Calculated properties

| formula | space group | system | experiment | method | remark | result |
|---|---|---|---|---|---|---|
| RbIO3 | Pmn21 | on the lattice of CsIO3 | unstrained RbIO3 (R3m): optical gap 4.0 eV (at an unstated temperature) | DSH | - | calculated smallest direct gap 5.311 eV; median energy of the optical transitions 10.08 eV |
| TaVSi2P2 | P4mm | - | - | MS2 | - | density of states within about 0.2 eV of the Fermi level 0.243 states/eV per atom |
| L12 TaRh3 | Pm-3m | shear strain of +2.25% between the [110] and [001] directions | - | DFT (PBEsol) | - | density of states within about 0.2 eV of the Fermi level 0.518 states/eV per atom; mean Fermi velocity 5.374 10⁵ m/s; energy relative to the unstrained cell 4.755 meV/atom; shear stress 4.758 GPa |
| GaAs (gallium arsenide) | P6_3/mmc | - | - | vdW-DF3-opt1 | doubtful | mean Fermi velocity 8.322 10⁵ m/s |
| Li3Au3H4F2 | Cm | - | - | SevenNet-l3i5+D3(BJ) (machine-learned potential) | doubtful: the cell and its end members may not have kept one structure | energy of mixing from LiAuH2 and LiAuF2 in the R-3m structure -3.629 meV/atom |
| FeSi2 (iron disilicide) | P4/mmm | (001) biaxial strain, ε = -0.8% | - | PET-OMat-S (machine-learned potential) | without LO-TO splitting | top optical phonon 535 cm⁻¹ |
| SrAgZn2Ga | Imm2 | - | - | r2SCAN+SOC | - | energy of formation -0.29 eV per atom |
| LuTiSi | P4/nmm | - | - | MACE-MPA-0 (machine-learned potential) | - | energy of formation -0.68 eV per atom |
| MgNi2Ga | P4/mmm | - | - | HSE06 hybrid DFT | without LO-TO splitting | top optical phonon 281 cm⁻¹ |
| Hg5Se4Te | R3m | uniaxial strain ε = -1.2% along [0001] | - | SevenNet-0 (machine-learned potential) | - | volume 31.9 Å³ per atom |
| CdHg4STe4 | Imm2 | at the lattice parameters of MgHg4STe4 | - | DFT (PBEsol) | without LO-TO splitting | top optical phonon 237 cm⁻¹ |
| Zr2Co2FeNi | C2/m | - | - | DFT-LDA | doubtful: it includes the strain energy of another functional's geometry | energy of formation -0.34 eV per atom |
| HgSbOSe | C2 | - | - | MACE-MPA-0 (machine-learned potential) | doubtful | volume 26.6 Å³ per atom |
| AgZn2AlTe4 | I-42m | - | - | optPBE-vdW | - | mean electron mass 0.08 electron masses |
| InGa2B2As5 | R3m | under 3 GPa | - | r2SCAN meta-GGA | - | lattice constant a 3.772 Å; lattice constant c 47.35 Å; density 5.555 g/cm³; mean distance to the nearest neighbour 2.230 Å; shortest distance from In to its first shell of neighbours 2.498 Å; longest distance from In to its first shell of neighbours 2.563 Å |
| Ti2RuZn | P4/mmm | uniaxial strain ε = +1% along [001] | - | DFT (PBEsol) | - | volume 14.6 Å³ per atom |